Computed values

trigonal Au2In6Sn intermetallic (#164) (P-3m1 order with 17% unlike pairs) was studied in r2SCAN, where its energy relative to the P-3m1 order with 33% unlike pairs equals -4.209 meV/atom.
hexagonal HSeY (#187) (+1% biaxial strain in the (0001) plane) was studied in PET-OMat-S (machine-learned potential), where its volume equals 17.0 Å³ per atom.
A15 IrMo3 (+2.4% biaxial strain in the (001) plane, other dimensions held) was studied in PBE, where its density of states within about 0.2 eV of the Fermi level equals 1.262 states/eV per atom.
In the lab, unstrained Co2GaMn (L21, Fm-3m) shows an ordered moment of 3 μB (for Mn). Within PBEsol, full-Heusler Co2GaMn (+4.5% uniaxial strain along [110], other dimensions held) is found to have a density of states within about 0.2 eV of the Fermi level of 0.603 states/eV per atom, a mean Fermi velocity of 1.904 10⁵ m/s, a spin polarisation near the Fermi level of 67.50 %, a largest spin moment on one atom of 2.644 μB, an energy relative to the unstrained cell of 25.16 meV/atom and a uniaxial stress, positive in tension of 15.15 GPa.
A nanosheet of Sb2Te3 (antimony telluride) (-1.5% biaxial strain in its plane) was studied in PBEsol, where its ionization energy equals 4.77 eV.
Ni3SnTeO8 (Fdd2) was studied in PBE+U, where its volume equals 12.1 Å³ per atom.
Within PBE+D3, tetragonal Ge9Si (#119) is found to have a volume of 23.5 Å³ per atom.
Within PBEsol, orthorhombic ZrO2 (zirconia) (#61) is found to have an elastic Debye temperature of 508.6 K.
Within PET-OMat-S (machine-learned potential), hexagonal molybdenum indium selenide (Mo3InSe3) (#176) (-3% biaxial strain in the (0001) plane) is found to have a volume of 21.7 Å³ per atom.
Within PBEsol, orthorhombic tungsten ruthenium oxide (WRuO4) (#65) (+2% biaxial strain in the (010) plane) is found to have a lattice constant a of 6.893 Å, a lattice constant b of 6.778 Å, a lattice constant c of 2.834 Å, a density of 8.751 g/cm³, a mean distance to the nearest neighbour of 1.973 Å and a shortest distance from Ru to its first shell of neighbours of 1.989 Å.
tetragonal tungsten vanadium carbide (W2V3C5) (#119) was studied in LDA, where its density of states within about 0.2 eV of the Fermi level equals 0.637 states/eV per atom.
Within LDA, β-InSe (P63/mmc) (+0.8% biaxial strain in the (0001) plane) is found to have a lowest optical phonon at the zone centre (negative if imaginary) of 17.77 cm⁻¹.
A sheet of Ga2TeSe (+2% uniaxial strain in its plane, at right angles to a shortest lattice vector) was studied in HSE06@PBE, where its calculated band gap equals 1.83 eV.
When unstrained Ba2ZnWO6 (Fm-3m) is measured, the volume is 13.37 Å³/atom (diffraction). double perovskite barium zinc tungstate (+2.4% uniaxial strain along [110]) was studied in PET-MAD-S 1.6+D3(BJ) (machine-learned potential), where its volume equals 13.4 Å³ per atom.
Zr4AgCu (C2/m) (+1.5% biaxial strain in the (010) plane) was studied in r2SCAN, where its density of states within about 0.2 eV of the Fermi level equals 0.602 states/eV per atom, its energy relative to the unstrained cell equals 4.830 meV/atom and its mean in-plane stress, positive in tension equals 2.599 GPa.
Experiment gives SiO2 (P42/mnm) an optical gap of 8.75 eV (single crystal, 290 K, optical absorption threshold). SiO2 (P6222) was studied in PBE, where its calculated smallest direct gap equals 5.729 eV.
Within PBEsol, a sheet of PbI2 (remark: without LO-TO splitting) is found to have a highest zone-center phonon of 123 cm⁻¹.
As measured, SiC (R3m) has a volume of 10.36 Å³/atom (diffraction). Within GFN1-xTB (tight binding), SiC (R-3m) is found to have a volume of 11.7 Å³ per atom.
Experimentally, TiFe (Pm-3m) at ambient pressure has a volume of 13.18 Å³/atom (diffraction). cubic TiFe intermetallic (#221) (at 4 GPa) was studied in MACE-MPA-0 (machine-learned potential), where its volume equals 12.6 Å³ per atom.
orthorhombic AsFeO4Rb (#33) was studied in r2SCAN, where its magnetic moment equals 0.57 μB per atom.
rhombohedral indium gallium oxide (In3GaO6) (#146) (-2.4% uniaxial strain along [0001]) was studied in RPBE, where its calculated band gap equals 1.31 eV.
Within PBEsol, triclinic NbMo3 intermetallic (#2) is found to have a volume of 15.8 Å³ per atom.
Measurements on SiS2 (Ibam) find a formation enthalpy of -250 kJ/mol, or -0.88 eV/atom (298 K, thermochemical tables). tetragonal silicon disulfide (#122) was studied in PBE+D3 (remark: doubtful: it includes the strain energy of another functional's geometry), where its formation energy equals -0.73 eV per atom.
As measured, unstrained As2Ge2Te5 (trigonal, P-3m1) has a = 4.084, c = 17.01 Å and a density of 6.3 g/cm³ (X-ray density). Within rev-vdW-DF2, trigonal As2Ge2Te5 (#164) (-2% biaxial strain in the (0001) plane) is found to have a lattice constant a of 4.070 Å, a lattice constant c of 17.03 Å, a density of 6.342 g/cm³, a mean distance to the nearest neighbour of 2.892 Å, a shortest distance from Te to its first shell of neighbours of 2.837 Å and a longest distance from Te to its first shell of neighbours of 3.014 Å.